Simulation summary

When carobbiite (potassium fluoride) is calculated with LDA, the calculated Eg is 5.90 eV. As measured, KF (Fm-3m) has a band gap of 11.0 eV (NaCl structure, approximate value).
We ran r²SCAN on cubic intermetallic NbWMo₂ (Fm-3m) and found that its formation energy from the elements is -0.11 eV per atom.
When tetragonal PTO (P4mm) (+2% biaxial strain in the (001) plane) is calculated with r2SCAN0, the calculated Eg (direct) is 4.085 eV.
When tetragonal Hf₂ZrC₃ (hafnium zirconium carbide) (I4/mmm) is calculated with LDA, the V/N is 12.2 A^3/atom.
When rock salt scandium monosulfide is calculated with GGA-PBEsol (remark: doubtful), the electron-phonon interaction constant lambda is 0.786. When it is measured, the electron–phonon coupling constant is 0.61 (rocksalt, ceramic, by McMillan's formula, specific heat with McMillan formula).
We ran PET-OMAD-S (machine-learned potential) on RhAl3 (Pm-3m) and found that its B0 is 136 GPa.
When zinc-blende AlP (F-43m) (-1% biaxial strain in the (001) plane) is calculated with PET-MAD-S 1.6 (machine-learned potential), the elastic strain energy is 1.630 meV atom⁻¹ and the average in-plane stress (tensile positive) is -1.297 GPa.
We ran GGA-PBEsol on trigonal AlBPSb (P3m1) (at 12 GPa) and found that its relative change in volume ΔV/V0 is -10.04 %.
When wurtzite zinc oxide (-1.5% biaxial strain in the (0001) plane) is calculated with PET-OMAD-S (machine-learned potential), the elastic strain energy is 3.480 meV atom⁻¹ and the average in-plane stress (tensile positive) is -3.164 GPa.
We ran GGA-PBEsol on cubic La₃ScN (lanthanum scandium nitride) (Pm-3m) and found that its B0 is 61 GPa.
We ran GGA-PBE on cubic intermetallic NbW₃ (Fm-3m) and found that its V/N is 16.5 A^3/atom.
We ran HSE06@PBE on rock-salt BaSe (Fm-3m) (-2% biaxial strain in the (001) plane) and found that its calculated Eg (direct) is 2.834 eV. When unstrained BaSe (NaCl type, Fm-3m) is measured, the smallest direct gap is 3.66 eV (single crystal, 2 K, direct gap at X point).